Computed values

CdZn$_{2}$S$_{2}$Se (I$\bar{4}$m2), at 3 GPa by r2SCAN → change in cell volume -3.986 %
HfScCu (P4/mmm) by LDA (remark: doubtful: the average over energy may be far from the value at the Fermi level itself, and can even change the other way) → mean density of states in a window of roughly ±0.2 eV centred on E$_{F}$ 1.351 states/eV per atom
ordered Ta$_{0.25}$Nb$_{0.75}$C (Pm$\bar{3}$m) by r2SCAN+SOC → mean density of states in a window of roughly ±0.2 eV centred on E$_{F}$ 0.348 states/eV per atom
tetragonal PtS, uniaxial [100] strain of -1.5% by CHGNet 0.3.0 (machine-learned potential) (remark: without LO-TO splitting) → ω$_{max}$(Γ) 199 cm-1
LiCa$_{4}$B$_{3}$N$_{6}$ (Im$\bar{3}$m), at the lattice parameters of LiSr$_{4}$B$_{3}$N$_{6}$ by r2SCAN0 → calculated band gap 3.91 eV
RuSe$_{2}$ (P4$_{2}$/mnm) by LDA → volume per atom 19.5 Å3/atom [measured: RuSe2 (Pa-3): volume = 17.42 Å³/atom (diffraction)]
RbH (P6$_{3}$/mmc) by r2SCAN+D4 → static k value 6.7
TaNbCu3Ru3 (P4mm) by PBEsol → mean density of states in a window of roughly ±0.2 eV centred on E$_{F}$ 0.741 states/eV per atom, polycrystalline shear modulus in the Voigt-Reuss-Hill approximation 83.96 GPa, VRH Young's modulus 223.5 GPa, stiffness matrix element C11 301.8 GPa, stiffness matrix element C12 182.7 GPa, stiffness matrix element C13 188.1 GPa